First-principles data

Task: estimate the DFT-HSE06 result for monoclinic H8Ni3P2O12 (No. 14).
Answer: largest spin moment on one atom 1.773 μB

Task: estimate the optB88-vdW result for Ba2CoZnO2S2 (P3m1) (on the lattice of Sr2CoZnO2S2).
Answer: largest spin moment on one atom 2.385 μB

Task: estimate the DFT-r2SCAN result for H4NiO2F2 (C2/m).
Answer: largest spin moment on one atom 1.751 μB

Q: What does PBE+U give for triclinic Co2CdMg2O5 (No. 1)?
A: The largest spin moment on one atom is 2.690 μB.

Q: What does vdW-DF-C09 give for trigonal GaMnInCl6 (No. 149) (ferromagnetic configuration)?
A: The largest spin moment on one atom is 4.442 μB.

Task: estimate the PBEsol+U+SOC result for orthorhombic MnCdSSe (No. 25) (ferromagnetic configuration).
Answer: largest spin moment on one atom 4.555 μB and largest orbital moment on one atom, in size 0.004 μB

Task: estimate the B3PW91 result for perovskite thallium manganese fluoride (ε_[001] = -2%, uniaxial).
Answer: largest spin moment on one atom 4.601 μB
Experiment gives unstrained TlMnF3 (cubic perovskite, Pm-3m) an ordered moment of 4.9 μB (for Mn, 4.2 K, neutron diffraction).

Q: What does optB88-vdW give for orthorhombic ordered V2NbMo0.5W0.5Se8 (No. 38)?
A: The largest spin moment on one atom is 1.054 μB.

Q: What does DFT-HSE06 give for tetragonal SnCoNa2Se4 (No. 82)?
A: The largest spin moment on one atom is 2.473 μB.

Task: estimate the DFT-r2SCAN result for rhombohedral TiAl2MnO6 (No. 146) ((0001) biaxial strain, ε = -0.5%) (remark: not the ground state).
Answer: largest spin moment on one atom 4.205 μB, energy relative to the unstrained cell 0.745 meV/atom and mean in-plane stress, positive in tension -2.532 GPa

Task: estimate the HSE12s result for tetragonal HfVS4 (No. 82) (AFM, alternating (001) planes).
Answer: largest spin moment on one atom 1.089 μB

Q: What does DFT-PBEsol give for NiCr2SnO6 (R3) (+1.5% biaxial strain in the (11-20) plane)?
A: The largest spin moment on one atom is 2.806 μB, the energy relative to the unstrained cell is 4.160 meV/atom and the mean in-plane stress, positive in tension is 4.520 GPa.

Task: estimate the DFT-HSE06 result for cubic AlCo4W (No. 216) (remark: doubtful).
Answer: largest spin moment on one atom 1.961 μB

Q: What does PBE+U give for tetragonal NiPb2AsO6 (No. 139)?
A: The largest spin moment on one atom is 1.800 μB.

Task: estimate the DFT-PBEsol result for tetragonal NiNa3O2 (No. 136) (AFM, alternating (001) planes).
Answer: largest spin moment on one atom 0.750 μB and energy relative to the ferromagnetic start 10.38 meV per Ni atom

Task: estimate the PBEsol+SOC result for cubic LiNi2Mn (No. 225).
Answer: largest spin moment on one atom 3.045 μB and largest orbital moment on one atom, in size 0.027 μB

Q: What does DFT-HSE06 give for tetragonal Al2TiLaO6 (No. 123) (at the lattice parameters of LaYAl2O6)?
A: The largest spin moment on one atom is 0.947 μB.

Task: estimate the PBE0 result for monoclinic ordered MnSe0.5Te0.5 (No. 8).
Answer: largest spin moment on one atom 4.482 μB

Task: estimate the DFT-r2SCAN result for RuGaCl6 (R-3) (+3% biaxial strain in the (0001) plane).
Answer: largest spin moment on one atom 0.764 μB, energy relative to the unstrained cell 7.204 meV/atom and mean in-plane stress, positive in tension 1.719 GPa

Q: What does LDA+U give for Mn3FeGe2F12 (C2)?
A: The largest spin moment on one atom is 4.667 μB.

Task: estimate the rVV10+SOC result for rhombohedral NdHI2 (No. 160) (at the lattice parameters of LaHI2).
Answer: largest spin moment on one atom 2.889 μB and largest orbital moment on one atom, in size 0.789 μB

Q: What does PBEsol+SOC give for C10H14FeN4O12 (P-1) (at 8 GPa)?
A: The largest spin moment on one atom is 3.674 μB and the largest orbital moment on one atom, in size is 0.088 μB.

Task: estimate the DFT-HSE06 result for T-phase bismuth ferrite ([100] axis strained by +3%, remaining dimensions unchanged).
Answer: largest spin moment on one atom 4.090 μB
In the lab, unstrained BiFeO3 (perovskite, R3c) shows an ordered moment of 3.7 μB (for Fe, neutron diffraction).

Task: estimate the DFT-HSE06 result for tetragonal MnCuRbTe2 (No. 119) ([001] axis strained by +2.4%, remaining dimensions unchanged).
Answer: largest spin moment on one atom 4.453 μB, energy relative to the unstrained cell 1.517 meV/atom and uniaxial stress, positive in tension 0.782 GPa

Q: What does mBJ give for tetragonal RhK2CsO2 (No. 139)?
A: The largest spin moment on one atom is 1.435 μB.

Q: What does r²SCANh give for rhombohedral NiSrSb2O6 (No. 146)?
A: The largest spin moment on one atom is 1.702 μB.

Q: What does DFT-PBEsol give for YTiTa2O8 (I-4)?
A: The largest spin moment on one atom is 0.864 μB.

Task: estimate the WC result for monoclinic H4CrO2Cl2 (No. 12) (moments aligned in the same direction).
Answer: largest spin moment on one atom 2.991 μB

Task: estimate the DFT-HSE06 result for H2V2O5 (C2/m).
Answer: largest spin moment on one atom 1.012 μB

Q: What does TASK give for triclinic VTaCuO6 (No. 1) (remark: not the ground state)?
A: The largest spin moment on one atom is 0.663 μB.

Task: estimate the AM05+U result for fluorite-type americium dioxide.
Answer: largest spin moment on one atom 5.684 μB

Q: What does DFT-r2SCAN give for wolframite-type nickel molybdate ((001) biaxial strain, ε = -2%)?
A: The largest spin moment on one atom is 1.618 μB, the energy relative to the unstrained cell is 8.232 meV/atom and the mean in-plane stress, positive in tension is -6.098 GPa.
As measured, unstrained NiMoO4 (C2/m) has an ordered moment of 1.45 μB (for Ni, 1.5 K, neutron powder diffraction).